Calculated properties

Crystal & Space group & Case & Theory & Remark & Result & measured \\
\hline
ordered Hf₀.₅Ti₀.₅O₂ & No. 47 & - & MACE-MPA-0+D3(BJ) (machine-learned potential) & - & E_form -3.45 eV per atom & HfTiO4 (orthorhombic alpha-PbO2 type, disordered, Pbcn): formation enthalpy -2034 kJ/mol (powder, 298 K, oxide-melt solution calorimetry with tabulated oxide enthalpies) \\
ordered In₀.₅Ga₀.₅S₀.₅Te₀.₂₅Se₀.₂₅ & No. 157 & - & PBE+D3(BJ) & - & V/N 26.7 Å³ per atom & - \\
ordered Zr₀.₅Ti₀.₅Te₁.₅Se₀.₅ & - & isolated sheet & HSE03 & doubtful: the k-points may have missed a band edge, or a crossing of bands & ionization potential (IP) 5.03 eV & - \\
CdZnSeTe & R3m & In substituting for Cd, 1 in 7 & GGA-PBEsol & - & calculated width of the largest electronic gap close to E_F 0.410 eV; calculated E_LUMO − E_HOMO 0.000 eV & - \\
ordered CuTe₀.₅Se₀.₅ & No. 156 & Cl replacing Se (site 3 of 3), 11.1% Cl & DFT-LDA & - & lattice parameter a 3.937 Å; length of lattice vector c 18.15 Å; average bond length at the dopant site (4 nearest neighbors) 2.529 Å; per-atom volume change ΔV/V_0 0.464 % & - \\
PtKS₆I & No. 149 & (112̄0) surface, 9.2 Å film & DFT-LDA & doubtful: it includes the strain energy of another functional's geometry & surface energy γ 0.24 J/m^2 & - \\
AgTiHf & No. 107 & - & GGA-PBEsol & - & E_form -0.09 eV per atom & - \\
AlIn₂Cu₃O₆ & No. 12 & - & GGA-PBEsol & doubtful & direction-averaged hole mass m_h (harmonic mean) 2.926 m₀ & - \\
ordered Cd₀.₅Zn₀.₅PS₃ & No. 5 & isolated sheet, 1 layer & DFT-LDA & - & ionization potential (IP) 6.31 eV & - \\
Ta₂CS & No. 166 & (112̄0) surface, 4.9 Å film & GGA-PBE & - & work function Φ 4.01 eV & - \\
hexagonal diamond Si & P63/mmc & (11-20) surface, 5.7 Å film, hydrogen-capped & HSE06@PBE & - & ionization potential (IP) 5.63 eV & - \\
ordered Ge₀.₅Si₀.₅C & No. 115 & - & r2SCAN meta-GGA & - & lattice parameter a 3.156 Å; length of lattice vector c 4.457 Å & - \\
NbLaN₂Cl₂ & No. 160 & isolated sheet, 2 layers & PET-OMat-S+D3(BJ) (machine-learned potential) & - & energy of cleavage 0.31 J/m^2 & - \\
ordered In₀.₃₇₅Al₀.₆₂₅Sb & No. 6 & Te replacing Sb (site 4 of 8), 1 in 16 & SevenNet-0 (machine-learned potential) & - & ΔE_sub -0.27 eV & - \\
ordered Sn₀.₂₅Ge₀.₇₅ & No. 186 & neutral Sn vacancy, 32-atom cell, Sn-rich & MACE-MPA-0 (machine-learned potential) & - & E_form 1.71 eV & - \\
ordered Zr₀.₅Ti₀.₅O₂ & No. 30 & - & HSE06 hybrid DFT & - & calculated width of the largest electronic gap close to E_F 4.712 eV; calculated E_LUMO − E_HOMO 4.712 eV & Zr0.5Ti0.5O2 (alloy, Pbcn): band gap 3.65 eV (diffuse reflectance at room temperature) \\
LuLa₃O₆ & No. 8 & neutral O vacancy (site 5 of 6), 30-atom cell, from the pure elements & DFT-LDA & - & E_form 7.13 eV & - \\
trigonal Se & No. 154 & neutral Se vacancy, 27-atom cell, from the pure elements & DFT-LDA & doubtful: it includes the strain energy of another functional's geometry & E_form 1.55 eV & - \\
HfSSe & No. 12 & - & PET-OMAD-S+D3(BJ) (machine-learned potential) & - & V/N 21.6 Å³ per atom & - \\
InGa4As2P3 & P1 & - & GGA-PBEsol & - & V/N 22.1 Å³ per atom & - \\
Na4OBr2 & I4/mmm & P substituting for O, 1 in 5 & DFT-LDA & - & net spin magnetic moment per cell 1 Bohr magnetons; largest single-site spin moment (m_max) 0.428 Bohr magnetons & - \\
B2 MgAu & Pm-3m & - & GGA-PBEsol & - & V/N 17.3 Å³ per atom & volume 17.48 Å³/atom (diffraction) \\
wurtzite AlP & - & - & HSE06 hybrid DFT & - & calculated direct gap E_g,dir 3.305 eV & AlP (zincblende, F-43m): smallest direct gap 3.62 eV (300 K, excitonic gap, photoluminescence) \\
ordered Cd₀.₅Zn₀.₅Te & No. 160 & Sb replacing Zn, 1 in 7 & GGA-PBE & - & calculated width of the largest electronic gap close to E_F 0.978 eV; calculated E_LUMO − E_HOMO 0.000 eV & - \\
HfTa2Nb2C5 & Imm2 & - & PET-OMAD-S (machine-learned potential) & - & V/N 11.2 Å³ per atom & - \\
Ga₃BP₄ & No. 215 & - & PET-MAD-S 1.6 (machine-learned potential) & - & Hill-averaged shear modulus G_H 66.03 GPa; isotropic Young's modulus in the Voigt–Reuss–Hill (VRH) scheme 160.9 GPa; maximum zone-centre vibrational frequency of the computational cell 573.8 cm-1; excess enthalpy over a mechanical mixture of F4̄3m GaP and F4̄3m BP 137.6 meV/atom; ν_H 0.218; hardness (Vickers, empirical estimate) 9.970 GPa & - \\
ordered In₀.₅Ga₀.₅P₀.₅Sb₀.₅ & No. 160 & - & DFT-LDA & - & calculated VBM–CBM gap 0.00 eV & - \\
Hf7ZrC8 & P4/mmm & neutral N interstitial, 32-atom cell & revPBE & - & average DOS within approximately ±0.4 eV of the Fermi level 0.203 states/eV per atom & - \\
Si₂CGe & No. 31 & (100) surface, 10.1 Å film & GGA-PBE & - & conduction band minimum below the vacuum level 4.70 eV & - \\
Ga₂CdO₄ spinel & - & neutral Ga vacancy, 28-atom cell, from the pure elements & DFT-LDA & doubtful: it includes the strain energy of another functional's geometry & E_form 9.69 eV & - \\
CuSrBaO₃ & No. 44 & - & GGA-PBEsol & - & V/N 15.7 Å³ per atom & - \\
AlB₂P₃ & No. 36 & - & GGA-PBE & - & V/N 14.4 Å³ per atom & - \\